Simulation summary

When CuMoNb2 in P4/mmm is calculated with WC, the density of states within about 0.4 eV of the Fermi level is 0.781 states/eV per atom.

When HfTi6In in P-6m2 is calculated with DFT-r2SCAN, the density of states within about 0.4 eV of the Fermi level is 1.076 states/eV per atom.

When PtSnZr2 in Amm2 (superlattice, 1/1 stacking) is calculated with DFT-r2SCAN, the density of states within about 0.4 eV of the Fermi level is 0.877 states/eV per atom.

We ran v2-sregTM on Ag2AuNi in R3m and found that its density of states within about 0.4 eV of the Fermi level is 0.716 states/eV per atom, its spin polarisation near the Fermi level is -39.89 % and its largest spin moment on one atom is 0.410 μB.

When CrRu3Zn2 in P4/mmm is calculated with DFT-r2SCAN, the density of states within about 0.4 eV of the Fermi level is 0.910 states/eV per atom, the spin polarisation near the Fermi level is 19.26 % and the largest spin moment on one atom is 1.682 μB.

Experiment gives CoFe0.5Al0.5 (Pm-3m) an ordered moment of 2.68 μB (film, 10 nm, for Fe, 300 K, XMCD sum rules). When L21 AlCo2Fe is calculated with PBEsol+SOC, the density of states within about 0.4 eV of the Fermi level is 0.492 states/eV per atom, the largest spin moment on one atom is 2.701 μB and the largest orbital moment on one atom, in size is 0.051 μB.

We ran HLE17 on CN2Ti3Zr3 in P31m (superlattice, 1/1 stacking) and found that its density of states within about 0.4 eV of the Fermi level is 0.735 states/eV per atom, its spin polarisation near the Fermi level is -15.98 % and its largest spin moment on one atom is 0.626 μB.

We ran SCAN on Co4CuNb in F-43m and found that its density of states within about 0.4 eV of the Fermi level is 0.942 states/eV per atom, its spin polarisation near the Fermi level is -47.09 % and its largest spin moment on one atom is 1.674 μB.

When Fe2PdPtSi2 in P4mm is calculated with MS0, the density of states within about 0.4 eV of the Fermi level is 0.370 states/eV per atom, the spin polarisation near the Fermi level is -36.89 % and the largest spin moment on one atom is 2.020 μB.

We ran DFT-PBEsol on Cu3MoNi3Ta in P-6m2 (superlattice, 1/1 stacking) and found that its density of states within about 0.4 eV of the Fermi level is 1.048 states/eV per atom.

We ran mBEEF on AsCo2PTi in P3m1 (superlattice, 1/1 stacking) (remark: doubtful: the average over energy may be far from the value at the Fermi level itself, and can even change the other way) and found that its density of states within about 0.4 eV of the Fermi level is 0.722 states/eV per atom.

We ran DFT-PBEsol on ordered Cd0.5Hg0.5S in P4/nmm (superlattice, 2/2 stacking) and found that its density of states within about 0.4 eV of the Fermi level is 0.343 states/eV per atom.

When Cu5In2Ir5 in P2/c (superlattice, 2/2 stacking) is calculated with DFT-r2SCAN, the density of states within about 0.4 eV of the Fermi level is 0.766 states/eV per atom.

When Cu2In2PdPtZr2 in P-4m2 (superlattice, 1/1 stacking) is calculated with DFT-r2SCAN, the density of states within about 0.4 eV of the Fermi level is 0.407 states/eV per atom.

When Ti5V in P-62m is calculated with DFT (LDA), the density of states within about 0.4 eV of the Fermi level is 1.541 states/eV per atom.

We ran LAK on InPtTi in P6_3/mmc and found that its density of states within about 0.4 eV of the Fermi level is 0.668 states/eV per atom.

When CoFe3PdPt in P2/m (superlattice, 1/1 stacking) is calculated with DFT-PBEsol, the density of states within about 0.4 eV of the Fermi level is 0.729 states/eV per atom, the spin polarisation near the Fermi level is -37.96 % and the largest spin moment on one atom is 2.807 μB.

When CoNi3S2Se2 in Cmm2 (superlattice, 1/1 stacking) is calculated with r2SCAN+rVV10, the density of states within about 0.4 eV of the Fermi level is 0.669 states/eV per atom, the spin polarisation near the Fermi level is 27.69 %, the largest spin moment on one atom is 1.538 μB and the orbital moment of the most magnetic element is 0.055 μB.

We ran DFT-r2SCAN on IrNiP2Ta2 in Pmn2_1 (superlattice, 2/2 stacking) and found that its density of states within about 0.4 eV of the Fermi level is 0.495 states/eV per atom.

When Ir2Rh4Al3Ga3 in Pmmm (1 + 1 superlattice) is calculated with r2SCAN-L, the density of states within about 0.4 eV of the Fermi level is 0.368 states/eV per atom.

We ran DFT-HSE06 on Mg2Y3Zn in P-3m1 and found that its density of states within about 0.4 eV of the Fermi level is 0.742 states/eV per atom.

We ran DFT-PBEsol on ordered Ta0.5Nb0.5Pd in Pccm (superlattice, 2/2 stacking) and found that its density of states within about 0.4 eV of the Fermi level is 0.709 states/eV per atom.

We ran r2SCAN+rVV10 on Ti2CoSb in P21/m and found that its density of states within about 0.4 eV of the Fermi level is 0.709 states/eV per atom.

We ran DFT-HSE06 on SiZn2 in Fm-3m and found that its density of states within about 0.4 eV of the Fermi level is 0.166 states/eV per atom.